DFT results

Cs$_2$PbBr$_4$ [C2/m], +2% biaxial strain parallel to (010) by DFT (PBEsol) => static dielectric constant 12
Li$_2$Au$_2$SnPbO$_4$ [C2] by r2SCAN meta-GGA => volume 16 Å³ per atom
Y$_3$Si$_2$N$_3$O$_4$ [I$\bar{4}$m2] by HSE06 hybrid DFT => mean electron effective mass 0.43 electron masses
MoNi [P4/nmm] by r²SCAN+rVV10 => theoretical band gap 0.0 eV
ScBiO$_3$ [Cc] by DFT (PBEsol) => lattice constant a 9.827 Å, lattice constant b 5.782 Å, lattice constant c 10.01 Å, density 7.439 g/cm³, mean distance to the nearest neighbour 2.103 Å, β of the conventional cell 108.5 °
Co2C [Pnnm], +1.2% uniaxial strain along [100] by DFT (PBEsol) => volume 9 Å³ per atom [experiment: unstrained Co2C (Pnnm): volume = 9.38 Å³/atom (diffraction)]
Tl$_2$SbBi [I$\bar{4}$2d] by MACE-MPA-0 (machine-learned potential) => shear modulus (Hill average) 7.48 GPa, Young's modulus (Hill average) 20.76 GPa, elastic constant C11 38.28 GPa, elastic constant C12 26.88 GPa, elastic constant C13 27.08 GPa, elastic constant C33 40.15 GPa
BaSr$_2$Zn [I4/mmm] by DFT (PBEsol) => formation energy -0.1 eV per atom
A15 Fe [Pm$\bar{3}$n], +1.2% biaxial strain parallel to (001) by MACE-MPA-0 (machine-learned potential) => energy relative to the unstrained cell 3.313 meV/atom, mean in-plane stress, positive in tension 3.768 GPa
KYO2 [P63/mmc] by DFT-LDA (remark: doubtful: it includes the strain energy of another functional's geometry) => formation energy -3.1 eV per atom
Li$_2$SiS$_3$ [Cmc2$_1$], under 8 GPa pressure by HSE06 hybrid DFT => theoretical smallest direct gap 4.394 eV
TaNb2N3 [P63/mmc] by SCAN => density of states within about 0.4 eV of the Fermi level 0.208 states/eV per atom